CaSnO$_3$ in Pnma, No. 62
functional: derived from HSE06, and from the study of self-trapping (r²SCAN+rVV10, with the carrier's self-interaction removed), with any spin-orbit correction
computed conduction band minimum relative to the small hole polaron level, with any spin-orbit correction to E$_g$: 2.62 eV

CoTe2O5 in Pnma
functional: r²SCAN+U
magnetic moment: 0.00 μB/atom

tetragonal spinel CuMn$_2$O$_4$
functional: r²SCAN
magnetic moment: 0.00 μB/atom

Ag8Hg4CoGe3O16 in C2, (110) surface
functional: r²SCAN
remark: may be polar
specific surface energy: 0.70 J/m²

SrZrTeO6 in P312, (0001) surface
functional: r²SCAN
remark: may be polar
specific surface energy: 1.89 J/m²

HoIn in Pm-3m
functional: GGA-PBEsol
formation energy from the elements: -0.51 eV per atom

B1 TiC, isolated As solute atom
functional: r²SCAN
solution energy of As on the C site: 1.43 eV
solution energy of As on the C site at saturation: 2.55 eV
relaxation volume of As on the C site: 13.1 Å^3

Mg$_7$Al$_{22}$O$_{40}$ in Cm, No. 8
functional: a hybrid's calculation of manganese's light (HSE06 ΔSCF on r²SCAN+U's structure, scaled to measurement)
Mn²⁺ emission energy: 2.339 eV

Ba$_3$SrSb$_2$O$_9$ (010) surface in P$\bar{1}$, No. 2
functional: r²SCAN
specific surface energy: 0.98 J/m²

NaLaSn in P63/mmc
functional: r²SCANh
computed band gap: 0.00 eV

CaYO2(O2) in Cm, (010) surface
functional: band alignment (HSE06, as a correction to r²SCAN)
remark: a learned potential puts a cut that couldn't be used 0.30 J/m² lower
ΔE$_c$ relative to InP (HSE06): 0.28 eV
HSE06 hole injection barrier from InP: 0.50 eV
limiting band-offset barrier for carriers from InP at the most stable face (HSE06): 0.28 eV

HfNb2C2 in Immm, (010) surface
functional: r²SCAN+rVV10
specific surface energy: 2.45 J/m²

CuMg$_2$GaS$_4$ in I$\bar{4}$2m, No. 121
functional: the study of doping limits (r²SCAN, against HSE06's band edges)
E$_C$ − E$_F$ at the n-type doping limit: 0.84 eV
p-type pinning level E$_{pin}$ − E$_{VBM}$: 0.74 eV

TmMoO$_4$ in C2/c, No. 15
functional: r²SCAN
bulk modulus B: 175 GPa

Na$_2$Pb$_3$I$_8$ in C2/m, No. 12
functional: r²SCAN+rVV10
shear modulus of elasticity: 6 GPa
elastic modulus: 15 GPa

FeSi-type RhSi
functional: r²SCAN
magnetic moment: 0.00 μB/atom

LuSnSbO$_6$ in P312, No. 149
functional: an optimally tuned hybrid (PBE-based, with a spin-orbit correction)
computed difference between the minimum direct gap and the fundamental gap with the optimally tuned hybrid functional: 0.06 eV

ferroelectric orthorhombic HfO$_2$, As interstitial defect
functional: r²SCAN, against HSE06's band edges
donor energy level below the bottom of the conduction band: 2.48 eV
acceptor CTL w.r.t. VBM: 3.61 eV
ionization energy of the deepest defect level, measured from the nearer band edge: 2.97 eV

GdCo$_4$B in P6/mmm, No. 191
functional: r²SCAN
formation energy from the elements: -0.20 eV per atom

Sm$_3$ScO$_6$ in R$\bar{3}$, No. 148
functional: r²SCAN
shear modulus of elasticity: 60 GPa
elastic modulus: 158 GPa

V$_5$Ga$_2$C$_3$ (01$\bar{1}$2) surface in R$\bar{3}$m, No. 166
functional: GGA-PBEsol
E$_{vac}$ − E$_F$: 4.31 eV

Ta$_2$CuGa$_3$ (11$\bar{2}$0) surface in P6$_3$/mmc, No. 194
functional: the study of adsorption in BEEF-vdW (on RPBE's structures)
BEEF-vdW ensemble uncertainty in the H adsorption energy: 0.07 eV

BaInBi in Pnma, No. 62
functional: r²SCAN+rVV10
bulk modulus B: 32 GPa

Ir$_3$B$_2$ in Fdd2, No. 43
functional: r²SCAN
shear modulus of elasticity: 87 GPa
elastic modulus: 238 GPa